Simulation summary

Crystal; Space group; Case; Functional; Remark; top zone-centre optical mode [cm^-1]; experimental value
NiCdZn2O4; Amm2; -; PET-OMat-S (machine-learned potential); without LO-TO splitting; 547; -
InSb; P4/mmm; -; MACE-MPA-0 (machine-learned potential); without LO-TO splitting; 77; InSb (zincblende, F-43m): highest zone-centre phonon = 179.6 cm⁻¹ (300 K, polarized micro-Raman)
MgZnSn2O6; R3; -; SevenNet-0+D3(BJ) (machine-learned potential); without LO-TO splitting; 602; -
MgCd2O3; P-3m1; -2% isotropic strain within the (0001) plane; PBE; without LO-TO splitting; 497; -
InSbSeTe2; -; freestanding sheet; PBEsol; without LO-TO splitting; 182; -
rock-salt CaO; Fm-3m; at 6 GPa; r2SCAN; without LO-TO splitting; 325; CaO (Fm-3m) at ambient pressure: highest zone-centre phonon = 295 cm⁻¹ (infrared dielectric response)
Ba2ZrSnO6; P4/mmm; -1.5% [001] uniaxial strain; PBEsol; without LO-TO splitting; 763; -
ZrSe2; P-3m1; -3% [11-20] uniaxial strain; LDA; without LO-TO splitting; 257; -
ordered AlP0.75As0.25; Amm2; -1.2% [010] uniaxial strain; r2SCAN; without LO-TO splitting; 436; -
ceria (CeO2); Fm-3m; -; MACE-MPA-0 (machine-learned potential); without LO-TO splitting; 410; highest zone-centre phonon = 465 cm⁻¹ (fluorite)
ordered W0.5Mo0.5SSe; P3m1; +2% isotropic strain within the (0001) plane; GFN1-xTB (tight binding); without LO-TO splitting; 409; -
HgZnSeTe; R3m; -3% uniaxial strain along [0001]; PBE; without LO-TO splitting; 204; -
Mg3Cu2O5; R-3m; -; MACE-MPA-0 (machine-learned potential); without LO-TO splitting; 519; -
ordered Mg0.5Zn0.5O; Pmn2_1; -3% [010] uniaxial strain, lateral dimensions fixed; rigid-ion Morse (force field); without LO-TO splitting; 677; -
YScLa2O6; P2_1/c; -; MACE-MPA-0 (machine-learned potential); without LO-TO splitting; 599; -
ZrNb3Si4; Pm; -; PET-OMat-S (machine-learned potential); without LO-TO splitting; 433; -